Task: estimate the PBEsol result for monoclinic CoAg₂Cu in P2/m, monoclinic (+1.6% biaxial strain in the (010) plane, other dimensions held) (remark: doubtful).
Answer: average in-plane normal stress (+ tensile, − compressive) 4.766 GPa

Task: estimate the PBEsol result for GeSi9C2 in Cm (+3% biaxial strain in the (010) plane, other dimensions held).
Answer: average DOS within approximately ±0.4 eV of the Fermi level 0.140 states/eV per atom, total energy per atom referenced to zero strain 24.01 meV/atom and average in-plane normal stress (+ tensile, − compressive) 7.394 GPa

Q: What does MEAM (force field) give for trigonal NiAl₂ in P3̄m1, trigonal (+1.5% biaxial strain in the (0001) plane, other dimensions held)?
A: The lowest optical phonon frequency at Γ (imaginary shown as negative) is 202.8 cm^-1.

Task: estimate the PBE result for Na2MnZnAs2 in P-4m2.
Answer: magnetic moment per atom 0.00 μ_B/atom

Q: What does HSE06@PBE give for rhombohedral BiAlO₃ in R3̄c, rhombohedral?
A: The calculated electronic band gap is 3.62 eV.

Q: What does PBE give for cubic Ho₄NiCd in F4̄3m, cubic?
A: The unit cell dimension a is 13.42 Å.
In the lab, it shows a = 13.396 Å (Guinier powder X-ray diffraction).

Task: estimate the PBE result for monoclinic InTaSb₂O in C2/m, monoclinic (at 12 GPa) (remark: doubtful).
Answer: average DOS within approximately ±0.2 eV of the Fermi level 0.094 states/eV per atom

Task: estimate the PET-MAD-S 1.6 (machine-learned potential) result for tetragonal Zr₂Nb₃C₂N₃ in I4mm, tetragonal.
Answer: modulus of rigidity (Hill average) 133.2 GPa, Young's modulus (Voigt–Reuss–Hill average) 336.4 GPa, second-order elastic constant C11 399.8 GPa, second-order elastic constant C12 217.4 GPa, second-order elastic constant C13 99.19 GPa and second-order elastic constant C33 491.4 GPa

Task: estimate the rVV10 result for orthorhombic Mo₃ReS₈ in Pmm2, orthorhombic.
Answer: average volume per atom 18.5 A^3/atom

Task: estimate the PW91 result for tetragonal LuBiO₃ in I4/mcm, tetragonal.
Answer: average DOS within approximately ±0.2 eV of the Fermi level 0.139 states/eV per atom

Q: What does AM05 give for CaCu5-type LaCo₅?
A: The spin polarisation in the vicinity of the Fermi level is -79.50 % and the largest local magnetic moment (spin contribution) is 1.430 μB.
Measurements on LaCo5 (P6/mmm) find an ordered moment of 1.76 μB (for Co, 293 K, time-of-flight neutron powder diffraction).

Q: What does r2SCAN+D4 give for trigonal Zn₂NCl in P3m1, trigonal?
A: The calculated smallest direct gap is 0.319 eV.
Experimentally, Zn2NCl (Pna21) has a band gap of 3.21 eV.

Task: estimate the PBEsol result for cubic AuSb₂ in Fm3̄m, cubic.
Answer: lowest optical phonon frequency at Γ (imaginary shown as negative) 86.38 cm^-1

Q: What does PBE give for tetragonal RbCuTe in P4/nmm, tetragonal (+1% biaxial strain in the (001) plane)?
A: The lowest optical phonon frequency at Γ (imaginary shown as negative) is -28.68 cm^-1.

Q: What does SevenNet-l3i5 (machine-learned potential) give for monoclinic Rb₄AgFeF₈ in C2/m, monoclinic (remark: not the ground state)?
A: The average volume per atom is 19.8 A^3/atom.

Task: estimate the PBE result for LuV4Fe4Al4 in I4/mmm.
Answer: unit cell dimension a 8.634 Å and unit cell dimension c 4.894 Å